Simulation summary

compound & symmetry & case & theory & remark & result & measured \\
\hline
rhombohedral Sn5C4Ge & R3m & under an applied pressure of 10 GPa & SevenNet-0 (machine-learned potential) & - & volume 17 Å3/atom & - \\
trigonal Al2PAs & P3m1 & - & r²SCAN & - & volume 22 Å3/atom & - \\
cubic SrB6 & Pm-3m & uniaxial strain ε = -2.4% along [110] & AM05 & - & lowest Γ-point phonon frequency excluding acoustic modes (imaginary reported as negative) 138.6 1/cm & - \\
monoclinic CoNi2Cu & P2/m & - & GGA-PBEsol & - & magnetization M 0.7 μB per atom & - \\
monoclinic WMoTe4 & Cm & uniaxial strain ε = +0.8% along [010] & rev-vdW-DF2 & - & volume 26 Å3/atom & - \\
hexagonal NbReS4 & P-6m2 & under an applied pressure of 0.5 GPa & rev-vdW-DF2 & - & change in cell volume -1.016 % & - \\
orthorhombic Te3O4 & Pmmm & - & r²SCAN & doubtful: the gap is so narrow that the bands may be crossed or inverted & calculated minimum direct band gap 0.301 eV & - \\
WMo2ReS8 & P3m1 & +2.25% biaxial strain in the (0001) plane & GGA-PBE & - & D(E) averaged from about 0.4 eV below to about 0.4 eV above E_F 0.261 states/eV per atom; spin polarization near the Fermi level 19.35 %; maximum atom-resolved spin moment 0.427 Bohr magnetons & - \\
cubic VFe2Al & Fm-3m & uniaxial strain ε = -4.5% along [001] & GGA-PBEsol & - & theoretical density 7.193 g/cc; avg. NN distance r_NN 2.424 angstrom; minimum first-shell coordination distance d_min of Al 2.424 angstrom; distance from Al to its farthest first-shell neighbor 2.424 angstrom; mean lateral strain ε_lat 1.107 % & - \\
Sn2Si3CGe4 & R3m & +3% biaxial strain in the (0001) plane & LAK & - & D(E) averaged from about 0.2 eV below to about 0.2 eV above E_F 0.061 states/eV per atom; strain energy 21.32 meV/atom; half-trace of the in-plane stress tensor (compression negative) 4.768 GPa & - \\
rhombohedral NiZnTi2O6 & R3 & uniaxial strain ε = -2% along [1-100] & SevenNet-0 (machine-learned potential) & - & strain energy 2.316 meV/atom; tension-positive uniaxial stress -3.544 GPa & - \\
hexagonal TiSiC2 & P6_3mc & - & GGA-PBEsol & - & bulk modulus B 188 GPa & - \\
orthorhombic Pd2NiCd & Pmm2 & alternating spin-up and spin-down (001) planes & DFT-LDA & doubtful & D(E) averaged from about 0.4 eV below to about 0.4 eV above E_F 0.937 states/eV per atom & - \\
cubic PbHfO3 & - & - & GGA-PBE & - & calculated band gap 2.5 eV & PbHfO3 (perovskite, Pbam): band gap 3.4 eV (optical measurement) \\
trigonal AlBN2 & P3m1 & under an applied pressure of 8 GPa & HSE06@PBE & - & calculated band gap 5.5 eV & - \\
CuPt-ordered InGaP2 & R3m & - & r²SCAN & - & volume 23 Å3/atom & - \\
rhombohedral Li2TaSbO6 & R3 & +2.4% (11-20) biaxial strain, out-of-plane dimension fixed & GGA-PBEsol & - & half-trace of the in-plane stress tensor (compression negative) 8.112 GPa & - \\
tetragonal HfTi4N5 & I4/m & - & GGA-PBE & - & volume 10 Å3/atom & - \\
Ge2InGaTe5 & P3m1 & at 2 GPa & rVV10 & - & density of states at the Fermi level 0.379 states/eV per atom & - \\
trigonal Rb2ReF6 & P-3m1 & - & HSE & - & maximum atom-resolved spin moment 1.544 Bohr magnetons & - \\
TiO2-II & Pbcn & -3% biaxial strain in the (010) plane & Buckingham (force field) & - & strain energy 21.48 meV/atom; half-trace of the in-plane stress tensor (compression negative) -11.62 GPa & - \\
Cu4TiS4 & I-42m & -4.5% biaxial strain in the (001) plane & GLLB-SC & doubtful & directionally averaged hole effective mass (harmonic mean) 1.327 m0 & - \\
hexagonal Hf6NiSb2 & P-62m & under biaxial strain of -1% in the (0001) plane & rSCAN & - & D(E) averaged from about 0.2 eV below to about 0.2 eV above E_F 0.563 states/eV per atom & - \\
rhombohedral HfTiO4 & R-3m & - & GGA-PBEsol & - & theoretical density 8.161 g/cc; avg. NN distance r_NN 2.088 angstrom; a 3.491 angstrom; unit-cell edge length c 16.79 angstrom; average Ti-site bond length (8 nearest neighbors) 2.097 angstrom & HfTiO4 (Pbcn): density 7.21 g/cm³ \\